Within r²SCAN+rVV10 fit to orders, chromium sulfur bromide (CrSBr) (F-43m, cubic) (transition: Curie) is found to have a θ<sub>CW</sub> (fit to energies of magnetic configurations) of 215 K and a magnon bandwidth W from a fit to the energies of magnetic configurations of 56 meV. When CrSBr (Pmmn) is measured, the highest magnon energy is 45 meV (roughly, by inelastic neutron scattering, on single crystals).
Within r²SCAN+rVV10 fit to orders, α-MnTe (P63/mmc) (transition: Néel) is found to have a θ<sub>CW</sub> (fit to energies of magnetic configurations) of -802 K, a magnon bandwidth W from a fit to the energies of magnetic configurations of 63 meV and a spin-wave velocity (total-energy mapping) of 31.0 km s⁻¹. As measured, MnTe (P63/mmc) has a Curie-Weiss temperature of -690 K (hexagonal, polycrystal, magnetic susceptibility).